With HSE06+D3(BJ), we obtain for an isolated sheet of Sb<sub>4</sub>Se<sub>3</sub>Te<sub>3</sub> [C2/m] (2 ML) a computed minimum direct band gap of 0.688 eV.

Calculations on the WAg<sub>4</sub>O<sub>4</sub> (110) surface [I4/mmm] (9.9-Å-thick slab) with HSE06@PBE yield a computed minimum direct band gap of 1.131 eV.

With HSE06@PBE, we obtain for the 2H-silicon carbide (10-10) surface [P6<sub>3</sub>mc] (slab thickness 21.4 Å, H-passivated) a computed minimum direct band gap of 3.839 eV. In experiments on bulk SiC (cubic, F-43m), the smallest direct gap is 6.0 eV (300 K).

Calculations on an isolated sheet of β-gallium(II) sulfide (3 ML) with PBE+D4 yield a computed minimum direct band gap of 1.889 eV. As measured, bulk GaS (P63/mmc) has a smallest direct gap of 2.83 eV (single crystal, 298 K, E0 reflection peak at zone centre, possibly excitonic, same for both polarizations).

With PBE+D3, we obtain for the (11-20) surface of Al4P3As [R3m] (3.9 Å film) a computed minimum direct band gap of 2.281 eV.

With LDA, we obtain for an isolated sheet of Pt<sub>4</sub>SeS<sub>7</sub> [P3m1] (2 ML) a computed minimum direct band gap of 1.245 eV.

With PBE+D3(BJ), we obtain for a sheet of SnPtS4 [C2/m] (1 layer) a computed minimum direct band gap of 1.874 eV.

With r²SCAN, we obtain for a (110)-oriented film of zinc tin antimonide (ZnSnSb<sub>2</sub>) (approx. thickness 9 Å, As instead of the outermost Sb) a computed minimum direct band gap of 0.863 eV.

With HSE06@PBE, we obtain for a (001)-oriented film of magnesium telluride (MgTe) (approx. thickness 12 Å, S instead of the outermost Te) a computed minimum direct band gap of 1.862 eV.

With HSE06@PBE, we obtain for the (100) surface of Ga3PAs2 [Imm2] (7.9 Å film) a computed minimum direct band gap of 1.921 eV.

Calculations on SnHfS<sub>4</sub> [P2<sub>1</sub>] with GGA-PBEsol yield a computed minimum direct band gap of 0.857 eV.

With PBE0@PBE, we obtain for an isolated sheet of skippenite (Bi<sub>2</sub>Se<sub>2</sub>Te) (3 ML) a computed minimum direct band gap of 1.606 eV. When bulk Bi2Se2Te (alloy, R-3m) is measured, the band gap is 0.25 eV (ARPES at 10-80 K).

With HSE, we obtain for Pb<sub>2</sub>SSe [P3m1] a computed minimum direct band gap of 1.649 eV. Measurements on PbS0.5Se0.5 (alloy, Fm-3m) find a band gap of 0.33 eV (300 K).

With HSE06@PBE, we obtain for an isolated sheet of Ga<sub>6</sub>TeSe<sub>3</sub>S<sub>2</sub> [Cm] (3 ML) a computed minimum direct band gap of 1.856 eV.

With HSE06@PBE, we obtain for the GeSiO<sub>4</sub> (100) surface [Cmmm] (12.1-Å-thick slab) a computed minimum direct band gap of 4.800 eV.

With GGA-PBE, we obtain for the BiLaS<sub>3</sub> (11-20) surface [P3m1] (6.9-Å-thick slab) a computed minimum direct band gap of 2.039 eV.

With GGA-PBE, we obtain for the (010) surface of Ta2O5 [Cmmm] (6.6 Å film) a computed minimum direct band gap of 2.970 eV. Experimentally, bulk Ta2O5 (Amm2) has a band gap of 4.0 eV (powder, diffuse reflectance).

With HSE06@PBE, we obtain for the (11-20) surface of MgSiN2 [R3m] (9.2 Å film) a computed minimum direct band gap of 2.877 eV. Experimentally, MgSiN2 (Pna21) has a smallest direct gap of 6.35 eV (film, optical transmittance).

Calculations on a sheet of Ga4Te2SeS [Cm] (3 layers) with HSE06@PBE yield a computed minimum direct band gap of 1.492 eV.

With r²SCAN, we obtain for the (0001) surface of lutetium oxyfluoride (LuOF) [R-3m] (6.2-Å-thick slab) a computed minimum direct band gap of 5.348 eV.

Calculations on the (001) surface of indium antimonide (InSb) [Pa-3] (4.0-Å-thick slab) with GGA-PBE yield a computed minimum direct band gap of 1.413 eV. Experiment gives bulk InSb (sphalerite, F-43m) a band gap of 0.17 eV (300 K, direct).

With MS2, we obtain for Tl<sub>3</sub>AsSe<sub>2</sub>S [Cm] a computed minimum direct band gap of 0.828 eV.

Calculations on the InB<sub>2</sub>P<sub>3</sub> (100) surface [Imm2] (6.8-Å-thick slab) with LDA yield a computed minimum direct band gap of 0.747 eV.

Calculations on the PbSnSSe (11-20) surface [P3m1] (8.1-Å-thick slab) with LDA (remark: doubtful: the cells may differ in a second way, such as a distortion that only some of them made, so their differences needn't come from the stated change) yield a computed minimum direct band gap of 0.993 eV.